DFT results

Within PET-OMAD-S (machine-learned potential), SrCd3O4 [Pm-3m] is found to have a V/N of 13.9 Å³ per atom.

antiperovskite Sc3InN was studied in PET-OMat-S (machine-learned potential), where its V/N equals 17.9 Å³ per atom. When Sc3InN (Pm-3m) is measured, the volume is 17.60 Å³/atom (diffraction).

NbZr2TiN4 [P4/mmm] was studied in DFT (PBEsol), where its second-order elastic constant C33 equals 598.5 GPa, its second-order elastic constant C44 equals 132.8 GPa, its Poisson's ratio (Voigt–Reuss–Hill average) equals 0.258, its longitudinal acoustic velocity (polycrystalline average) equals 8.424 km/s, its isotropic aggregate VS equals 4.813 km/s and its elastic-constant Debye temperature TD equals 717.9 K.

Within PET-OMAD-S (machine-learned potential), spinel HgAl2S4 is found to have a direction-averaged lattice contribution to the thermal conductivity at 300 K of 3.356 W/(m K) and a mean κ_lat of the monoisotopic crystal at T = 300 K of 3.370 W/(m K).

cubic Laves phase LaMg2 was studied in PET-MAD-S 1.6 (machine-learned potential), where its V/N equals 28.0 Å³ per atom. In experiments on LaMg2 (Fd-3m), the volume is 28.27 Å³/atom (diffraction).

Within DFT (PBEsol), ordered Ga0.5Al0.5P [P-4m2] ((001)-plane biaxial strain: +1%) (remark: doubtful) is found to have a mean biaxial stress (tension positive) of 1.137 GPa.

B2PSb [R3m] (ε_[0001] = -1.5%, uniaxial) was studied in MACE-MPA-0 (machine-learned potential), where its V/N equals 15.0 Å³ per atom.

face-centered cubic platinum (at p = 1.5 GPa) was studied in DFT (r2SCAN), where its V/N equals 15.2 Å³ per atom. In experiments on Pt (Fm-3m) at ambient pressure, the volume is 15.08 Å³/atom (diffraction).

Hf2CO [R3m] was studied in SevenNet-0 (machine-learned potential) (remark: doubtful: it relaxed to a cell whose proportions differ from the given one's by over 8%), where its second-order elastic constant C44 equals 31.58 GPa, its Poisson's ratio (Voigt–Reuss–Hill average) equals 0.414, its longitudinal acoustic velocity (polycrystalline average) equals 4.474 km/s, its isotropic aggregate VS equals 1.710 km/s and its elastic-constant Debye temperature TD equals 234.8 K.

TiW2Al [P4/mmm] was studied in PET-OMAD-S (machine-learned potential), where its second-order elastic constant C44 equals 63.04 GPa, its Poisson's ratio (Voigt–Reuss–Hill average) equals 0.355, its longitudinal acoustic velocity (polycrystalline average) equals 4.665 km/s, its isotropic aggregate VS equals 2.214 km/s and its elastic-constant Debye temperature TD equals 298.1 K.

Within vdW-DF2, D022 TaNi3 [I4/mmm] is found to have a DOS within ~0.2 eV of EF of 0.362 states/eV per atom and a mean Fermi velocity ⟨vF⟩ of 4.522 10⁵ m/s.

Within DFT (PBEsol), rhombohedral lithium niobate [R3c] (at p = 16 GPa) is found to have a calculated VBM–CBM gap of 3.62 eV. In the lab, LiNbO3 (R3c) at ambient pressure shows an optical gap of 3.78 eV.

Within DFT (r2SCAN), L10 PdPt [P4/mmm] is found to have a calculated VBM–CBM gap of 0.00 eV.

fcc gold (at p = 2 GPa) was studied in DFT (PBEsol), where its electrical resistivity at 300 K equals 2.3 uOhm cm. Experiment gives Au (Fm-3m) at ambient pressure a resistivity of 2.22 μΩ cm (293 K).

Ba2CaN2 [I4/mmm] was studied in PBE+D4, where its ΔEf equals -0.40 eV atom⁻¹.

Within DFT (r2SCAN), hexagonal cadmium telluride is found to have a V/N of 35.3 Å³ per atom. Measurements on CdTe (F-43m) find a volume of 34.01 Å³/atom (diffraction).